DFT results

When Ti$_2$ON$_2$ [Iba2, orthorhombic] is calculated with r²SCAN, the cell volume per atom is 10.5 Å^3/atom.
When Mg$_2$Pd$_3$Ga$_2$Sn$_2$ intermetallic [P3m1, trigonal] is calculated with DFT-LDA, the cell volume per atom is 18.9 Å^3/atom.
We ran r2SCAN+rVV10 on wurtzite BP [P63mc] and found that its cell volume per atom is 11.6 Å^3/atom. In experiments on BP (F-43m), the volume is 11.77 Å³/atom (diffraction).
When PdAsS [P2$_1$3, cubic] is calculated with r²SCAN, the cell volume per atom is 17.9 Å^3/atom. As measured, PdAsS (P213) has a volume of 17.56 Å³/atom (diffraction).
When the magnesium aluminum selenide MgAl$_2$Se$_4$ [R$\bar{3}$m, rhombohedral] is calculated with r²SCAN, the cell volume per atom is 24.7 Å^3/atom.
When Ba5NiPd3Cu [P63mc] is calculated with r²SCAN, the cell volume per atom is 30.2 Å^3/atom.
When Nd$_2$ZrC$_2$Se [P6$_3$/mmc, hexagonal] is calculated with r²SCAN, the cell volume per atom is 19.1 Å^3/atom.
We ran r²SCAN on Ti$_3$As$_2$S$_6$ [R$\bar{3}$m, rhombohedral] and found that its cell volume per atom is 21.3 Å^3/atom.
When actinium oxybromide [P4/nmm, tetragonal] is calculated with r²SCAN, the cell volume per atom is 23.5 Å^3/atom. As measured, AcOBr (P4/nmm) has a volume of 22.62 Å³/atom (diffraction).
When Y2Pt [Pnma] is calculated with r²SCAN, the cell volume per atom is 25.2 Å^3/atom.
We ran r²SCAN on Ir$_7$Al intermetallic [P4/mmm, tetragonal] and found that its cell volume per atom is 14.1 Å^3/atom.
When La$_2$ScIn intermetallic [Fm$\bar{3}$m, cubic] is calculated with GGA-PBE, the cell volume per atom is 30.7 Å^3/atom.
When Ta2RuPtSn2 [P-4m2] is calculated with r²SCAN, the cell volume per atom is 19.9 Å^3/atom.
When NaSr3NbO6 [R-3c] is calculated with r²SCAN, the cell volume per atom is 14.5 Å^3/atom.
We ran r2SCAN+D4 on Cu$_2$IBr [P4/nmm, tetragonal] and found that its cell volume per atom is 24.1 Å^3/atom.
When K4ZnO3 [Aea2] is calculated with r²SCAN, the cell volume per atom is 21.3 Å^3/atom.
We ran r²SCAN on SrNi$_3$Zn$_2$ intermetallic [P6/mmm, hexagonal] and found that its cell volume per atom is 15.3 Å^3/atom.
When the lithium palladium zirconium telluride LiPdZrTe$_4$ [P3m1, trigonal] is calculated with r2SCAN+rVV10, the cell volume per atom is 25.7 Å^3/atom.
When thorium oxysulfide [P4/nmm, tetragonal] is calculated with r2SCAN+rVV10, the cell volume per atom is 17.7 Å^3/atom. Experimentally, ThOS (P4/nmm) has a volume of 17.66 Å³/atom (diffraction).
We ran r²SCAN on yttrium oxycarbonate [Cmcm, orthorhombic] and found that its cell volume per atom is 12.1 Å^3/atom.
We ran r2SCAN+rVV10 on Th$_3$Si$_5$Te [Ama2, orthorhombic] and found that its cell volume per atom is 23.1 Å^3/atom.
When Pt$_5$Au intermetallic [P4/mmm, tetragonal] is calculated with r2SCAN+rVV10, the cell volume per atom is 15.4 Å^3/atom.
We ran r²SCAN on Zr$_2$Co intermetallic [I4/mcm, tetragonal] and found that its cell volume per atom is 18.4 Å^3/atom. Experimentally, it has a volume of 18.62 Å³/atom (diffraction).
When MoS3Cl [C2] is calculated with r2SCAN+D4, the cell volume per atom is 20.6 Å^3/atom.
We ran r2SCAN+rVV10 on the rubidium lead fluoride RbPb$_2$F$_5$ [I4/mcm, tetragonal] and found that its cell volume per atom is 18.2 Å^3/atom.
When the barium copper sulfide BaCu$_4$S$_3$ [Cmcm, orthorhombic] is calculated with r²SCAN, the cell volume per atom is 17.3 Å^3/atom. Experiment gives it a volume of 18.24 Å³/atom (diffraction).
When Lu2Si2O7 [C2/m] is calculated with r²SCAN, the cell volume per atom is 12.5 Å^3/atom. Measurements on it find a volume of 12.51 Å³/atom (293 K, diffraction).
We ran r²SCAN on LiLu$_2$CCl$_2$ [P$\bar{3}$m1, trigonal] and found that its cell volume per atom is 17.3 Å^3/atom.
We ran r²SCAN on LiBaPt [Pnma] and found that its cell volume per atom is 25.0 Å^3/atom.
We ran r²SCAN on the iridium beryllium boride Ir$_2$BeB$_2$ [P6$_3$/mmc, hexagonal] and found that its cell volume per atom is 10.4 Å^3/atom.
When Lu2Nb2CN3 [R-3m] is calculated with GGA-PBE, the cell volume per atom is 12.1 Å^3/atom.
When NaBiF4 [P4/mmm] is calculated with r²SCAN, the cell volume per atom is 14.2 Å^3/atom.